Simulation summary

Task: estimate the HSE06 result for Ir2PtCuAl4 (space group C222, orthorhombic).
Answer: calculated energy band gap 0.00 eV

Task: estimate the MACE-MPA-0 (machine-learned potential) result for Ti3Cu4Si2 (space group P-62m, hexagonal).
Answer: mean atomic volume 13.9 Å^3/atom

Measurements on unstrained CrSi2 (P6422) find a volume of 12.02 Å³/atom (diffraction).
Q: What does BLYP give for C40 CrSi2 (space group P6222, hexagonal) (-2% isotropic strain within the (0001) plane)?
A: The mean atomic volume is 12.1 Å^3/atom.

Task: estimate the LDA result for 2H delafossite CuAlO2 (-4.5% uniaxial strain parallel to [1-100]).
Answer: strain energy E_s 19.25 meV/atom and uniaxial stress (tension positive) -14.07 GPa

Q: What does AM05 give for Ba2PtCu (space group Amm2)?
A: The formation enthalpy is -0.34 eV per atom.

Q: What does r2SCAN+D3(BJ) give for Zn5S2Te3 (space group R3m, rhombohedral)?
A: The calculated minimum vertical band gap is 0.809 eV.

Task: estimate the PET-OMat-S (machine-learned potential) result for MgHgZn2Te4 (space group P3m1, trigonal) (-3% isotropic strain within the (0001) plane).
Answer: minimum optical phonon frequency ω_min at the Γ point (imaginary modes negative) 15.74 cm^-1

Task: estimate the LDA result for InGaSe2I2 (space group Cm, monoclinic) (+1.5% equibiaxial strain in (010), other strain components zero) (remark: without LO-TO splitting).
Answer: highest phonon wavenumber at q = 0 (without LO–TO splitting) 259 cm^-1